## Sr4As2O [I4/mmm, #139]
PBEsol results
cell parameter a: 4.817 angstrom
lattice parameter c: 16.20 angstrom
theoretical density: 4.560 g/cc
mean distance to the closest neighbouring atom: 2.718 angstrom
shortest Sr nearest-neighbour distance: 2.409 angstrom
longest Sr–X distance (X = first-shell neighbor): 3.093 angstrom
lab value: a = 4.831 Å

## 2H-SiGe
r2SCAN results
computed electronic band gap: 0.67 eV
lab value: Si0.5Ge0.5 (alloy, amorphous): optical gap = 1.43 eV (film, hydrogenated a-Si,Ge:H, about 50 at.% Ge, magnetron sputtered, Tauc plot)

## NiC3P4 [I-42m], at 4 GPa
PBE results
remark: doubtful
N(E) within ~0.2 eV of E_F: 0.044 states/eV per atom

## cubic PbTiO3 [Pm-3m, #221], at 12 gigapascals
r2SCAN results
cell parameter a: 3.868 angstrom
theoretical density: 8.698 g/cc
mean distance to the closest neighbouring atom: 2.094 angstrom
shortest O nearest-neighbour distance: 1.934 angstrom
longest O–X distance (X = first-shell neighbor): 1.934 angstrom
volume strain ε_V: -5.379 %
lab value: PbTiO3 (P4mm) at ambient pressure: density = 7.9 g/cm³ (single crystal); PbTiO3 (cubic perovskite, Pm-3m) at ambient pressure: a = 3.96 Å